We ran AM05 on rhombohedral ordered Mg$_{0.875}$Cd$_{0.125}$O (R$\bar{3}$m, No. 166) (same cell size and shape as Mg$_{7}$ZnO$_{8}$) and found that its calculated VBM–CBM gap is 2.78 eV.
We ran rMGGAC on orthorhombic GeSi$_{2}$ (Imm2, No. 44) and found that its calculated VBM–CBM gap is 1.10 eV.
When tetragonal Li$_{2}$TlPO$_{4}$ (I$\bar{4}$2m, No. 121) is calculated with HSE06 hybrid DFT, the calculated VBM–CBM gap is 4.54 eV.
When cubic HfFe$_{5}$ (F$\bar{4}$3m, No. 216) (pressurized to 2.5 GPa) is calculated with r2SCAN+SOC, the calculated VBM–CBM gap is 0.00 eV.
When tetragonal CaSnS$_{2}$ (P4/mmm, No. 123) is calculated with HSE06 hybrid DFT, the calculated VBM–CBM gap is 0.00 eV.
We ran MS-PBEl on rhombohedral Zr$_{2}$Ta$_{3}$Ir (R$\bar{3}$m, No. 166) and found that its calculated VBM–CBM gap is 0.00 eV.
We ran r2SCAN meta-GGA on orthorhombic B$_{3}$As$_{2}$Sb (Imm2, No. 44) (+2.4% biaxial strain parallel to (010), zero out-of-plane strain) and found that its calculated VBM–CBM gap is 1.09 eV.
When Cs4Cu4Te3Se (Cm) (-1.5% uniaxial strain along [100]) is calculated with HSE06 hybrid DFT, the calculated VBM–CBM gap is 2.55 eV.
When tetragonal tantalum tetratelluride (P4/mcc, No. 124) is calculated with MN12-SX, the calculated VBM–CBM gap is 0.00 eV. When it is measured, the band gap is 0 eV (metallic, no gap).
We ran ωB97X on Bi3SbS3Te3 (Pm) (-1.6% uniaxial strain along [010]) and found that its calculated VBM–CBM gap is 4.80 eV.
We ran HSE06 hybrid DFT on rhombohedral ordered Ba$_{0.8}$Sr$_{0.2}$Te (R$\bar{3}$m, No. 166) (+3.6% [0001] uniaxial strain, lateral dimensions fixed) and found that its calculated VBM–CBM gap is 2.36 eV.
When orthorhombic Mo$_{5}$Ru$_{3}$ (Cmmm, No. 65) (same cell size and shape as Ta$_{5}$Ru$_{3}$) is calculated with HSE06 hybrid DFT, the calculated VBM–CBM gap is 0.00 eV.
When tetragonal Zn$_{4}$NiAu (P4/mmm, No. 123) (same cell size and shape as Pt$_{4}$NiAu) is calculated with DFT-LDA, the calculated VBM–CBM gap is 0.00 eV.
When orthorhombic ordered Ge$_{0.5}$Si$_{0.5}$O$_{2}$ (Cmmm, No. 65) is calculated with GLLB-SC, the calculated VBM–CBM gap is 5.51 eV.
We ran r2SCAN meta-GGA on cubic zirconium monogermanide (F$\bar{4}$3m, No. 216) and found that its calculated VBM–CBM gap is 0.30 eV. Measurements on ZrGe (Pnma) find a band gap of 0 eV (metallic, no gap).
We ran HSE06 hybrid DFT on trigonal Mg$_{3}$Mn$_{3}$Se$_{4}$Te$_{2}$ (P3m1, No. 156) (+2% (0001) biaxial strain) (remark: not the ground state) and found that its calculated VBM–CBM gap is 1.48 eV.